DFT results

Crystal; Symmetry; System; Method; Remark; Result; lab value
PtNi2Pb; I-4m2; -; DFT-PBEsol; -; Debye temperature Θ_D from the average sound velocity 225.8 K; -
MoCo; P4/mmm; -1% biaxial strain in the (001) plane; DFT (r2SCAN); -; "DOS near E_F (about ±0.2 eV) 0.548 states/eV per atom; mean Fermi speed 6.193 10⁵ m/s; energy relative to the unstrained structure 3.943 meV/atom; mean biaxial stress (tension positive) -5.289 GPa"; -
Ta4CO; C2/m; same cell size and shape as Ta4CN; hybrid DFT (HSE06); -; DOS near E_F (about ±0.2 eV) 0.343 states/eV per atom; -
AgZnGa6; P4/mmm; -; r2SCAN+D3(BJ); -; DOS near E_F (about ±0.2 eV) 0.318 states/eV per atom; -
K5AgO2Te; P4/mmm; -; DFT-PBEsol; -; "elastic stiffness constant C33 52.71 GPa; elastic stiffness constant C44 7.68 GPa; highest zone-center phonon frequency of the computed cell 535.1 1/cm; Poisson's ratio ν_H in the Hill approximation 0.298; isotropic aggregate V_P 3.653 km/s; transverse sound velocity v_t of the polycrystalline aggregate 1.960 km/s"; -
AgSO4; P-1; +3% (010) biaxial strain, out-of-plane dimension fixed; PET-OMAD-S (machine-learned potential); without LO-TO splitting; ω_max(Γ) 1067 1/cm; unstrained AgSO4 (beta, monoclinic CuSO4-related, P21/c): highest zone-centre phonon 1184 cm⁻¹ (powder, Raman spectroscopy)
Zn2SiO4; Pbam; -; DFT-PBEsol; -; total (electronic + ionic) dielectric constant 17; Zn2SiO4 (willemite, R-3): static permittivity 6.6 (ceramic, millimetre-wave frequency)
HgCdC4N4S4; I-4; +1.5% uniaxial strain along [100]; hybrid DFT (HSE06); -; theoretical bandgap 3.6 eV; unstrained HgCdC4N4S4 (I-4): band gap 3.27 eV
LaCuIn2Si; Imm2; -; hybrid DFT (HSE06); -; formation enthalpy -0.4 eV per atom; -
Sr3SeTe2; P-3m1; -; MS2; -; cell volume per atom 35 Å³ per atom; -
InSbSeTe2; C2/m; -; HSE06+D3(BJ); doubtful: the gap is so narrow that the bands may be crossed or inverted; theoretical bandgap 0.1 eV; -
Lu2Al2GaN5; R-3m; -; DFT-PBEsol; -; theoretical bandgap 1.0 eV; -
BaSrY4O8; F-43m; -; DFT-PBEsol; -; formation enthalpy -3.4 eV per atom; -
AlP; P42/mnm; under uniaxial strain of +1.5% in the [001] direction; DFT (r2SCAN); -; "lattice parameter along the a axis 6.603 angstrom; lattice parameter c 3.951 angstrom; density ρ 2.235 g/cc; avg. NN distance r_NN 2.364 angstrom; minimum distance from P to its nearest neighbors 2.364 angstrom; maximum distance from P to its first-shell neighbors 2.386 angstrom"; unstrained AlP (cubic, F-43m): density 2.4 g/cm³ (300 K)
TiTaC; I41md; -; r2SCAN+SOC; -; DOS near E_F (about ±0.4 eV) 0.574 states/eV per atom; -
ZrNbAlC; P63mc; -; MACE-MPA-0 (machine-learned potential); -; formation enthalpy -0.6 eV per atom; -